Calculated properties

crystal, symmetry, functional, theoretical E_gap [eV], experimental value
RuP4, C2/c, r2SCAN, 1.25, "RuP4 (r, CdP4 type, P21/c): band gap 0.38 eV (powder, 300 to 500 K, thermal gap, twice the resistivity activation energy, resistivity vs temperature)"
ordered BiOI0.75Cl0.25, Amm2, HSE06, 2.33, "BiOI0.75Cl0.25 (alloy, P4/nmm): band gap 1.81 eV (optical absorption edge)"
RbSbSiO5, Pna21, G0W0 with spin-orbit coupling, 6.16, -
KCuCdTe2, Pnma, HSE06, 1.23, -
Sn(BF4)2, C2, HSE06+D3, 6.78, -
Sb2S3, R-3m, HSE06, 0.78, "Sb2S3 (orthorhombic stibnite, Pnma): band gap 1.7 eV (single crystal, optical absorption)"
PaCoPb, F-43m, HSE06, 0.98, -
KTl3Te2SeS, P21, HSE06, 1.26, -
SiAs3, R-3m, HSE06, 0.94, -
Rb6PtGe2O2S6, P-1, HSE06, 3.22, -
Sr2CeS4, Pbam, HSE06, 2.28, -
RbFeN2, Fd-3m, r2SCAN, 0.00, -